## zinc-blende GaP [F-43m], (110) surface
r2SCAN+rVV10 results
ionization energy calculated with the slab's functional: 5.54 eV
electron affinity calculated with the slab's functional: 3.73 eV
experimental value: ionisation energy = 6.01 eV ((110) face), electron affinity = 3.45 eV (single crystal, (110) face, cleaved surface, approximate preliminary value, photoemission)

## tetragonal thorium oxyselenide (001) surface [P4/nmm, no. 129]
r2SCAN+rVV10 results
ionization energy calculated with the slab's functional: 6.20 eV
electron affinity calculated with the slab's functional: 5.03 eV

## Rb2SiCl6 [Fm-3m], (111) surface, against: GaAs
r2SCAN+rVV10 results
ionization energy calculated with the slab's functional: 6.66 eV
electron affinity calculated with the slab's functional: 3.13 eV

## zinc blende ZnTe (110) surface
r2SCAN+rVV10 results
ionization energy calculated with the slab's functional: 5.36 eV
electron affinity calculated with the slab's functional: 3.53 eV
experimental value: ionisation energy = 5.76 eV ((110) face); ZnTe (F-43m): electron affinity = 3.5 eV (approximate value)

## cubic ZnPb2TeO6 (110) surface [Fm-3m, no. 225]
r2SCAN+rVV10 results
ionization energy calculated with the slab's functional: 6.84 eV
electron affinity calculated with the slab's functional: 4.76 eV

## rhombohedral cadmium(II) chloride (0001) surface [R-3m, no. 166], against: Si
r2SCAN+rVV10 results
ionization energy calculated with the slab's functional: 8.26 eV
electron affinity calculated with the slab's functional: 4.14 eV

## calcite-type scandium borate (10-14) surface [R-3c, no. 167]
r2SCAN results
ionization energy calculated with the slab's functional: 7.57 eV
electron affinity calculated with the slab's functional: 2.77 eV

## Sc2O2Se [P-3m1], (01-11) surface
r2SCAN+rVV10 results
ionization energy calculated with the slab's functional: 5.05 eV
electron affinity calculated with the slab's functional: 3.64 eV

## tetragonal TiGe3O8 (001) surface [P-4m2, no. 115], against: Si
r2SCAN+rVV10 results
ionization energy calculated with the slab's functional: 8.65 eV
electron affinity calculated with the slab's functional: 5.21 eV

## chalcopyrite cadmium silicon phosphide (110) surface
r2SCAN+rVV10 results
ionization energy calculated with the slab's functional: 5.58 eV
electron affinity calculated with the slab's functional: 4.05 eV

## RbNaO [P4/nmm], (100) surface
r2SCAN+rVV10 results
ionization energy calculated with the slab's functional: 2.80 eV
electron affinity calculated with the slab's functional: -0.18 eV

## trigonal ordered AlTe0.5Se0.5 (0001) surface [P-3m1, no. 164]
r2SCAN+rVV10 results
ionization energy calculated with the slab's functional: 5.25 eV
electron affinity calculated with the slab's functional: 3.97 eV

## orthorhombic AlCuTeSe (101) surface [I212121, no. 24]
r2SCAN+rVV10 results
ionization energy calculated with the slab's functional: 5.23 eV
electron affinity calculated with the slab's functional: 4.04 eV

## YBiO2Cl2 [Imma], (001) surface
r2SCAN+rVV10 results
ionization energy calculated with the slab's functional: 7.53 eV
electron affinity calculated with the slab's functional: 3.28 eV

## rhombohedral Bi2Ag3K3 (0001) surface [R-3m, no. 166]
r2SCAN+rVV10 results
ionization energy calculated with the slab's functional: 3.12 eV
electron affinity calculated with the slab's functional: 1.89 eV

## α-Ga2O3 [R-3c], (0001) surface, against: GaAs
r2SCAN+rVV10 results
ionization energy calculated with the slab's functional: 7.08 eV
electron affinity calculated with the slab's functional: 3.49 eV
experimental value: Ga2O3 (C2/m): electron affinity = 4 eV

## ilmenite magnesium metastannate (0001) surface
r2SCAN+rVV10 results
ionization energy calculated with the slab's functional: 6.21 eV
electron affinity calculated with the slab's functional: 2.68 eV

## trigonal BiCaNaCl6 (2-1-12) surface [P312, no. 149], against: GaAs
r2SCAN+rVV10 results
ionization energy calculated with the slab's functional: 7.50 eV
electron affinity calculated with the slab's functional: 3.33 eV

## BiCdO2Br [I4mm], (100) surface, against: water
r2SCAN+rVV10 results
ionization energy calculated with the slab's functional: 5.17 eV
electron affinity calculated with the slab's functional: 3.31 eV

## monoclinic AlGaCu2O4 (10-1) surface [C2/m, no. 12]
r2SCAN results
ionization energy calculated with the slab's functional: 5.06 eV
electron affinity calculated with the slab's functional: 3.29 eV

## tetragonal tin dichloride difluoride (001) surface [I4/mmm, no. 139], against: InP
r2SCAN+rVV10 results
ionization energy calculated with the slab's functional: 8.46 eV
electron affinity calculated with the slab's functional: 5.44 eV